Simulation summary

Formula & Space group & System & Method & Remark & Result & experimental value \\
\hline
Cd5S2Se3 & R3m & +0.5% biaxial strain in the (0001) plane & HSE06 hybrid DFT & - & calculated smallest direct gap 1.536 eV; energy relative to the unstrained cell 0.397 meV/atom; mean in-plane stress, positive in tension 0.461 GPa & - \\
AlGa4P4As & I-4m2 & - & r2SCAN meta-GGA & doubtful & electron effective mass 0.36 electron masses & - \\
Al2GaInSb4 & P-4m2 & - & DD-PBE0 & - & calculated smallest direct gap 0.722 eV & - \\
Mg3CdSe3Te & R3m & - & HSE06 hybrid DFT & - & formation energy -1.16 eV per atom & - \\
BiCuLa2S5 & Ima2 & - & DFT (PBEsol) & - & hole mass (harmonic mean over directions) 1.484 m_e & - \\
AlKSi & P-6m2 & - & PET-MAD-S 1.6 (machine-learned potential) & - & bulk modulus 38 GPa & - \\
Al3La2Si & Pmm2 & - & PBEsol+D3(BJ) & doubtful & density of states within about 0.2 eV of the Fermi level 0.400 states/eV per atom & - \\
Pd5MgP & P4/mmm & - & optB86b-vdW & - & formation energy -0.58 eV per atom & - \\
Ga2O3 & Pbcn & -0.5% biaxial strain in the (010) plane & HSE06 hybrid DFT & - & lattice constant a 7.312 Å; lattice constant b 5.009 Å; lattice constant c 5.080 Å; density 6.691 g/cm³; mean distance to the nearest neighbour 1.932 Å; shortest distance from Ga to its first shell of neighbours 1.923 Å & unstrained Ga2O3 (α, R-3c): density 6.44 g/cm³ (X-ray density) \\
LaSeO3Cl & P2_1/m & - & HISS & - & volume 23.4 Å³ per atom & - \\
LaYAg2Te4 & P21 & - & HISS & - & hole mass (harmonic mean over directions) 0.437 m_e; energy of mixing from YAgTe2 and LaAgTe2 in the P212121 structure 4.113 meV/atom & - \\
Mg3Ir2RhSi3 & P-62m & - & r2SCAN+SOC & - & formation energy -0.53 eV per atom & - \\
PtGdMgGe2 & I-4m2 & - & HSE06 hybrid DFT & - & density of states within about 0.2 eV of the Fermi level 0.175 states/eV per atom; spin polarisation near the Fermi level -11.12 %; largest spin moment on one atom 7.128 μB & - \\
ScLuY6O2 & Fm-3m & - & rVV10 & - & volume 23.6 Å³ per atom & - \\
Hf4AuC2As & P-6m2 & - & PET-OMat-S (machine-learned potential) & - & elastic constant C44 81.67 GPa; Poisson's ratio (Hill average) 0.294; longitudinal speed of sound in a polycrystal 4.547 km/s; transverse speed of sound in a polycrystal 2.458 km/s; elastic Debye temperature 322.5 K & - \\
magnesium sulphide & R3m & - & r2SCAN-L & - & volume 22.2 Å³ per atom & MgS (Fm-3m): volume 17.61 Å³/atom (diffraction) \\
Ca2SrSe3 & P-3m1 & - & DFT (PBEsol) & - & elastic constant C13 33.07 GPa; elastic constant C33 83.39 GPa; elastic constant C44 40.40 GPa; Poisson's ratio (Hill average) 0.232; longitudinal speed of sound in a polycrystal 4.714 km/s; transverse speed of sound in a polycrystal 2.784 km/s & - \\
Ga2AlP2Sb & P3m1 & - & DFT (PBEsol) & - & formation energy -0.29 eV per atom & - \\
Ga4ZnP4S & R3m & +1.5% biaxial strain in the (11-20) plane & r2SCAN meta-GGA & - & strain normal to the (11-20) plane -0.751 % & - \\
AlGa2As3 & I-4m2 & -1% biaxial strain in the (001) plane & r2SCAN meta-GGA & - & strain normal to the (001) plane 0.898 % & - \\
Ta3ZrGe4Te4 & I4mm & - & HSE12s & - & density of states within about 0.4 eV of the Fermi level 0.340 states/eV per atom & - \\
BaBO3 & P1 & at 3 GPa & DFT (PBEsol) & - & lowest optical phonon at the zone centre (negative if imaginary) 59.61 cm⁻¹; mean electronic relative permittivity 3.179; long-wavelength refractive index (mean over directions) 1.783 & - \\
HIrS2 & P3m1 & - & PET-OMat-S (machine-learned potential) & - & shear modulus (Hill average) 17.58 GPa; Young's modulus (Hill average) 45.50 GPa; elastic constant C11 168.9 GPa; elastic constant C12 44.09 GPa; elastic constant C13 5.67 GPa; elastic constant C33 23.83 GPa & - \\
Ba2YAsO6 & Fm-3m & - & SOGGA & - & volume 13.5 Å³ per atom & - \\
Ba2Rh & P-3m1 & on the lattice of Ba2Au & HSE06 hybrid DFT & - & calculated band gap 0.00 eV & - \\
RuCuCaGe2 & I-4m2 & - & MACE-MPA-0 (machine-learned potential) & - & formation energy -0.39 eV per atom & - \\
RbNaCdS2 & I-4m2 & - & HSE03 & - & calculated band gap 2.36 eV & - \\
W3Ti & P4/mmm & - & HISS & - & calculated band gap 0.00 eV & - \\
Y3Si2 & P4/mbm & - & r2SCAN+SOC & - & calculated band gap 0.00 eV & - \\
InPtTi2 & P4/mmm & - & RPA@r2SCAN & doubtful: it includes the strain energy of another functional's geometry & formation energy -0.53 eV per atom & - \\
Sn2NiZnY & I-4m2 & - & r2SCAN meta-GGA & - & density 7.286 g/cm³; mean distance to the nearest neighbour 2.720 Å; lattice constant a 4.251 Å; lattice constant c 11.36 Å; mean distance from the Sn site to its 5 nearest neighbours 2.614 Å & - \\
HgO & R3m & - & BEEF-vdW & doubtful: it relaxed to a cell whose proportions differ from the given one's by over 8% & density of states within about 0.2 eV of the Fermi level 0.115 states/eV per atom & - \\